Simulation summary

Crystal; Space group; Functional; Result; experimental value
Pd₂PtCu₃; Cmmm; r2SCAN; energy of formation -0.1 eV/atom; -
Ba₂PdPt₄In₃; P4̄m2; r2SCAN; "reflectance (450 nm) 50 %; reflectance (550 nm) 47 %; reflectance (633 nm) 54 %; reflectance (650 nm) 55 %"; -
Cr₂VMoO₆; R3; r2SCAN+U; "gap slope with pressure -6.1 meV/GPa; calculated gap slope with log volume 1.36 eV; calculated least direct gap slope with log volume 1.32 eV; log moment slope with log volume 0.34; hydrostatic bulk modulus 221 GPa"; -
CuSeO3; P21/c; r2SCAN+U; "Neel temperature 13 K; mean field temperature 57 K; Curie Weiss temperature -14 K; magnon bandwidth 30 meV; fastest magnon speed 5.5 km/s; slowest magnon speed 1.7 km/s"; Néel temperature 8 K (by magnetic susceptibility, on a single crystal)
CoNi₃Pt; P2₁/m; r2SCAN; energy of formation 0.0 eV/atom; -
TiZnAl2; P4/mmm; r2SCAN; "interband ε2 (3 eV) 12; interband ε2 (5 eV) 18"; -
Y₂GaSe; R3̄m; r2SCAN; "interband ε2 (3 eV) 6.4; interband ε2 (5 eV) 6.8"; -
C₁₀H₁₂N₄O₄; P2₁; r2SCAN+rVV10; volume 8 Å³/atom; -
Ca2Ga2O5; Ima2; GW (G0W0@r2SCAN); "calculated least direct gap 4.79 eV; quasiparticle weight at valence top 0.79; quasiparticle weight at conduction bottom 0.84; calculated band gap with spin-orbit coupling 4.79 eV; calculated least direct gap with spin-orbit coupling 4.79 eV"; -
MnSn2Br6; C2/m; r2SCAN+U+rVV10; mean electron mass 0.65 m_e; -
LaCu₃Zn₂; P6/mmm; r2SCAN; energy of formation -0.2 eV/atom; -
InCrTaO₆; P4₂nm; r2SCAN+U; net moment 0.2 μB/atom; -
LiEuCo4P4; P4/mmm; r2SCAN; "electrons per atom (filled shells, Eu 5d) 1.9; electrons per atom (filled shells, Eu 4f) 6.8; band centre from the Fermi level (filled shells, Eu 4f) -0.60 eV; electrons per atom (filled shells, Co 3d) 8.0; band centre from the Fermi level (filled shells, Co 3d) -2.36 eV; electrons per atom (filled shells, P 3p) 3.7"; -
TiPd2Cu; P4/mmm; r2SCAN; mean interband ε2 from 800 to 2500 nm 25; -
WMoTe2S2; P-6m2; r2SCAN+rVV10; "electrons per atom (filled shells, Te 5p) 4.0; band centre from the Fermi level (filled shells, Te 5p) -3.40 eV; electrons per atom (filled shells, S 3p) 4.4; band centre from the Fermi level (filled shells, S 3p) -4.76 eV"; -
LiSbS₂; C2/c; GW (G0W0@r2SCAN); "calculated least direct gap 1.30 eV; quasiparticle weight at valence top 0.76; quasiparticle weight at conduction bottom 0.78; calculated band gap with spin-orbit coupling 1.19 eV; calculated least direct gap with spin-orbit coupling 1.19 eV"; -